Computed values

NiAs-type scandium monotelluride
functional: PBEsol
minimum optical phonon frequency ω_min at the Γ point (imaginary modes negative): 120.0 cm⁻¹

cubic Cu2LiSi (space group Fm-3m)
functional: r2SCAN
a-axis length: 5.700 Å
ρ_calc: 5.813 g/cm^3
mean nearest-neighbor separation: 2.468 Å
expt.: a = 5.776 Å (diffraction)

AlSiP (space group P3m1), -4.5% biaxial strain in the (0001) plane, other dimensions held
functional: r2SCAN
mean nearest-neighbor separation: 2.277 Å
distance from silicon to the closest atom in its first coordination shell: 2.244 Å
maximum first-shell Si–neighbour separation r_max: 2.425 Å

rhombohedral Ga3PtTa2 (space group R-3m), with the lattice vectors of Ta2PtCu3
functional: HSE06
remark: without LO-TO splitting
maximum zone-center phonon frequency (no LO-TO splitting): 405 cm⁻¹

tetragonal MgCu2SiS4 (space group I-42m)
functional: SCAN
remark: doubtful: it includes the strain energy of another functional's geometry
enthalpy of formation: -0.87 eV/atom

orthorhombic Ni5Mn (space group Cmmm)
functional: MEAM (force field)
remark: without LO-TO splitting
maximum zone-center phonon frequency (no LO-TO splitting): 317 cm⁻¹

monoclinic Zn6Se5O (space group Pm)
functional: PBEsol
enthalpy of formation: -0.71 eV/atom

tetragonal HgMgTe2 (space group I-42d)
functional: HSE06
electron effective mass: 0.12 m₀

tetragonal SrSiN2 (space group I-42d)
functional: PBEsol
minimum optical phonon frequency ω_min at the Γ point (imaginary modes negative): 139.8 cm⁻¹
ε∞ (isotropic average): 5.189
orientationally averaged refractive index in the long-wavelength limit: 2.278
refractive index difference ne − no: -0.078

Sr3CaO4 (space group Pm-3m)
functional: SCAN
remark: doubtful: it includes the strain energy of another functional's geometry
enthalpy of formation: -3.07 eV/atom

cubic argon (space group Pm-3n), P = 1.5 GPa
functional: r2SCAN+D3(BJ)
remark: without LO-TO splitting
maximum zone-center phonon frequency (no LO-TO splitting): 176 cm⁻¹

orthorhombic ZnAgSc2 (space group Cmcm)
functional: HISS
calculated band gap: 0.00 eV